First-principles data

HSE predicts that CoSnCl5F (space group P1) (at 2 GPa) has a V/N of 21 Å³/atom.
r²SCAN gives Y7ScO4 (space group C2) a V/N of 20 Å³/atom.
GGA-PBEsol gives WMoRuNi (space group #2) a density of states N(E) averaged over approximately EF ± 0.4 eV of 0.647 states/eV per atom.
LDA gives Ca₂CuO₂F₂ (space group #139) a density of states N(E) averaged over approximately EF ± 0.2 eV of 0.106 states/eV per atom.
GGA-PBEsol predicts that Ru₂Co₃Ag (space group #123) (remark: doubtful) has a V/N of 12 Å³/atom.
r²SCAN+D3(BJ)-ATM predicts that Ba₃La₄S₉ (space group #146) has a computed band gap of 2.8 eV.
MACE-MPA-0+D3(BJ) (machine-learned potential) predicts that Ga₂PSb (space group #160) has a V/N of 24 Å³/atom.
HSE gives BaSrLa2Zn4Si4 (space group C2/m) a density of states N(E) averaged over approximately EF ± 0.4 eV of 0.352 states/eV per atom and a Γ-point frequency of the computational cell's topmost phonon branch of 312.9 cm-1.
r²SCAN predicts that BeZn₃S₄ (space group #215) has a density of 3.805 g/cc, a mean nearest-neighbour distance of 2.213 Å, a cell parameter a of 5.259 Å and a Be-site bond length averaged over the 4 nearest neighbours of 2.147 Å.
MEAM (force field) gives MnFe₂Co₃ (space group #123) (+2.4% biaxial strain in the (110) plane) a lowest optical-branch frequency at the BZ center (negative for an imaginary mode) of 128.6 cm-1.
LDA predicts that SrCa2Cd (space group P4mm) has a ΔEf of -0.2 eV per atom.
r²SCAN predicts that ZrTaPd₁₀ (space group #12) has a ΔEf of -0.5 eV per atom.
GGA-PBEsol predicts that ScAlN₂ (space group #166) (at 7.5 GPa) has a V/N of 9 Å³/atom.
r²SCAN+D3(BJ) gives AlGaSb₂O₈ (space group #3) (remark: doubtful) a directional harmonic mean hole mass ⟨1/mh*⟩⁻¹ of 4.082 m₀.
r²SCAN gives MgWO₄ (space group #63) a V/N of 13 Å³/atom. Experiment gives MgWO4 (P2/c) a volume of 11.00 Å³/atom (diffraction).
M06-HF predicts that AgAlSiS₄ (space group #82) (+0.5% biaxial strain in the (001) plane) has a computed lowest direct band-gap energy E_dir of 9.206 eV.